First-principles data

1. Ga3Al5PAs7 (No. 6): LDA (remark: doubtful: it includes the strain energy of another functional's geometry) enthalpy of formation -0.4 eV/atom
2. Li2In2SiS6 (No. 9): RS-DDH theoretical minimum direct band gap 3.789 eV [measured: band gap = 3.61 eV (powder)]
3. AuIF6 (Immm): optB88-vdW lowest optical phonon frequency at Γ (imaginary shown as negative) -56.05 1/cm
4. InBPSb (No. 17): PBEsol+D3(BJ) (remark: doubtful) near-Fermi-level density of states (DOS, window half-width ≈ 0.2 eV) 0.467 states/eV per atom